Simulation summary

Task: estimate the MACE-MPA-0 (machine-learned potential) result for TlGeBrI2 (Cm).
Answer: volume 43 Å^3/atom

Task: estimate the DFT-PBEsol result for rock-salt AgBr (Fm-3m) (remark: without LO-TO splitting).
Answer: top zone-centre optical mode 88 cm⁻¹
When AgBr (Fm-3m) is measured, the highest zone-centre phonon is 79 cm⁻¹ (290 K, far-infrared reflection).

Q: What does GFN1-xTB (tight binding) give for CSi3 (P-4m2) (+4.5% shear strain between [100] and [001])?
A: The electronic density of states at the Fermi level N(EF) is 0.095 states/eV per atom, the energy relative to the unstrained structure is 9.115 meV per atom and the shear stress is 4.022 GPa.

Task: estimate the DFT-PBEsol result for ordered Hf1.5Zr0.5N (Amm2) (at a pressure of 20 GPa).
Answer: density of states within about 0.2 eV of the Fermi energy 0.425 states/eV per atom

Q: What does DFT-PBE give for VNbCP (P-6m2) (-1.6% (10-10) biaxial strain)?
A: The volume is 12 Å^3/atom.

Task: estimate the MACE-MPA-0 (machine-learned potential) result for PbHfO3 (Amm2) (-1.2% (100) biaxial strain).
Answer: volume 14 Å^3/atom
Experimentally, unstrained PbHfO3 (Pbam) has a volume of 14.12 Å³/atom (diffraction).

Task: estimate the DFT (r2SCAN) result for In3Cu5O4 (C2) (-2% (001) biaxial strain).
Answer: longest O–X distance (X = first-shell neighbor) 1.888 Å and ε⊥ (normal to the (001) plane) 2.927 %

Q: What does DFT (r2SCAN) give for Cu2CdZnO4 (P4/mmm)?
A: The density of states within about 0.2 eV of the Fermi energy is 0.474 states/eV per atom, the GH is 44.32 GPa, the VRH Young's modulus is 122.8 GPa, the stiffness matrix element C11 is 216.7 GPa, the stiffness matrix element C12 is 159.8 GPa and the stiffness matrix element C13 is 157.9 GPa.

Task: estimate the DFT-PBE result for TiSi2O6 (C2) (remark: doubtful: it includes the strain energy of another functional's geometry).
Answer: ΔHf -2.8 eV/atom

Task: estimate the HSEsol result for Cs2NaSbCl6 (P4/mmm) (P4/mmm order with 33% unlike pairs).
Answer: calculated bandgap 1.1 eV

Task: estimate the LDA+SOC result for a sheet of Ge2SeTe (-2% uniaxial strain in its plane, at right angles to a shortest lattice vector).
Answer: valence band maximum below the vacuum level 4.5 eV

Task: estimate the DFT (r2SCAN) result for Ag3Cu3Sn2 (Pmm2) (-2% (001) biaxial strain).
Answer: density of states within about 0.2 eV of the Fermi energy 0.267 states/eV per atom and ⟨σ∥⟩ (tension positive) -2.228 GPa

Task: estimate the SevenNet-l3i5 (machine-learned potential) result for SrPbTi2O6 (Fm-3m).
Answer: GH 93.06 GPa, VRH Young's modulus 235.4 GPa, stiffness matrix element C11 291.7 GPa, stiffness matrix element C12 104.6 GPa, stiffness matrix element C44 92.73 GPa and νH 0.265

Q: What does DFT-PBE give for Pb5Cl2Br8 (P4/n) (remark: doubtful)?
A: The hole effective mass (harmonic mean over directions) is 1.430 m0.

Q: What does PET-OMat-S (machine-learned potential) give for Fe4Co3Pd (P4/mmm) (remark: without LO-TO splitting)?
A: The top zone-centre optical mode is 277 cm⁻¹.

Task: estimate the DFT (LDA) result for gamma-P3N5.
Answer: ΔHf -0.7 eV/atom
As measured, P3N5 (phase not stated) has a formation enthalpy of -298 kJ/mol.

Q: What does PET-OMAD-S (machine-learned potential) give for ordered In0.25Ga0.75N (Pm) (-2% strain applied along the [010] axis)?
A: The energy relative to the unstrained structure is 3.592 meV per atom and the σ_uniaxial (tensile > 0) is -4.673 GPa.

Task: estimate the MACE-MPA-0 (machine-learned potential) result for YScAl2O6 (P2_1/c).
Answer: volume 12 Å^3/atom

Task: estimate the MACE-MPA-0 (machine-learned potential) result for FeCo5Pd2 (P3m1).
Answer: stiffness matrix element C44 47.65 GPa

Task: estimate the GFN1-xTB (tight binding) result for WZrSe4 (P-6m2).
Answer: density of states within about 0.2 eV of the Fermi energy 0.223 states/eV per atom, GH 19.99 GPa, VRH Young's modulus 52.90 GPa, stiffness matrix element C11 128.5 GPa, stiffness matrix element C12 44.71 GPa and stiffness matrix element C13 15.44 GPa

Q: What does hybrid DFT (HSE06) give for GaAlO3 (R3m)?
A: The calculated bandgap is 4.5 eV.
Experiment gives GaAlO3 (alloy, R-3c) a band gap of 6.45 eV (film, XPS energy-loss onset).

Q: What does DFT-PBEsol give for Sn2Ge3Si7 (Cm)?
A: The volume is 23 Å^3/atom.

Task: estimate the PET-OMAD-S (machine-learned potential) result for CsRbGeBr3I3 (C2).
Answer: volume 36 Å^3/atom

Q: What does DFT-PBE give for half-Heusler MnPtSn?
A: The density of states within about 0.2 eV of the Fermi energy is 0.605 states/eV per atom, the mean magnitude of the group velocity on the Fermi surface is 5.216 10⁵ m/s, the spin polarisation near the Fermi level is -18.60 % and the largest local magnetic moment (spin contribution) is 3.554 Bohr magnetons.
Measurements on MnPtSn (F-43m) find an ordered moment of 3.52 μB (cubic half-Heusler, for Mn, 2 K, powder neutron diffraction).

Task: estimate the r2SCAN+D3(BJ) result for trigonal Mg3Sb2.
Answer: ΔHf -0.5 eV/atom
Measurements on it find a formation enthalpy of -68.1 kcal/mol.

Q: What does DFT-PBEsol give for a sheet of GeMoTe3 (remark: not the ground state)?
A: The workfunction is 4.8 eV.

Task: estimate the MACE-MPA-0+D3(BJ) (machine-learned potential) result for Cs2MgS2O6 (R-3m).
Answer: stiffness matrix element C44 19.22 GPa, νH 0.283, polycrystalline P-wave velocity 4.327 km s⁻¹, speed of sound (shear waves, polycrystal) 2.382 km s⁻¹ and elastic Debye temperature θD 308.7 K

Q: What does PET-OMat-S (machine-learned potential) give for ordered Ta0.75Nb0.25C (C2/m) (+1% strain applied along the [001] axis)?
A: The volume is 11 Å^3/atom.

Q: What does DFT-PBEsol give for Be3MnAu3Hg (R3) (-1.5% (0001) biaxial strain)?
A: The length of lattice vector a is 6.975 Å, the c is 7.879 Å, the theoretical density is 13.11 g/cc, the average nearest-neighbor distance ⟨dNN⟩ is 2.433 Å, the distance from beryllium to the closest atom in its first coordination shell is 2.372 Å and the longest Be–X distance (X = first-shell neighbor) is 2.784 Å.

Task: estimate the DFT-PBE result for NaMoO2 (R-3m) (+2.4% (0001) biaxial strain).
Answer: calculated bandgap 0.0 eV

Q: What does DFT-PBEsol give for a sheet of VPBr?
A: The density of states within about 0.2 eV of the Fermi energy is 0.910 states/eV per atom, the spin polarisation near the Fermi level is -21.78 % and the largest local magnetic moment (spin contribution) is 0.198 Bohr magnetons.

Q: What does DFT-PBE give for a sheet of GeSb2S4 (remark: without LO-TO splitting)?
A: The top zone-centre optical mode is 285 cm⁻¹.